| formula | space group | system | theory | remark | energy of formation [eV/atom] | measured |
|---|---|---|---|---|---|---|
| LaSbAl₂O₆ | I4̄2m, tetragonal | - | SevenNet-l3i5 (machine-learned potential) | - | -2.61 | - |
| Pd₂In₃ | P3̄m1, trigonal | - | DFT-PBEsol | - | -0.50 | formation enthalpy -285 kJ/mol (300 K, high-temperature direct drop calorimetry) |
| TaTiSi2 | Pmc21 | - | DFT-PBEsol | - | -0.69 | - |
| InAl₅As₂Sb₄ | P3m1, trigonal | - | AM05 | doubtful: it includes the strain energy of another functional's geometry | -0.15 | - |
| K₄AgAuSbAs | Cm, monoclinic | - | SevenNet-0 (machine-learned potential) | - | -0.48 | - |
| Pt₆GaSb | P4/mmm, tetragonal | - | r2SCAN+rVV10 | doubtful: it includes the strain energy of another functional's geometry | -0.34 | - |
| Al₂Cu | P4/mmm, tetragonal | - | SevenNet-l3i5 (machine-learned potential) | - | -0.05 | Al2Cu (θ, I4/mcm): formation enthalpy -40.2 kJ/mol |
| AlB4P5 | Cm | - | DFT-PBE | - | -0.32 | - |
| SiGe | Imm2 | - | PET-OMat-S (machine-learned potential) | - | 0.02 | - |
| PtSSe | - | two-dimensional crystal | PET-OMat-S (machine-learned potential) | - | -0.38 | - |
| InAl₃P₃As | Pmm2, orthorhombic | - | DFT-PBE | - | -0.49 | - |
| Sn7C | P-43m | - | DFT-PBE | - | 0.40 | - |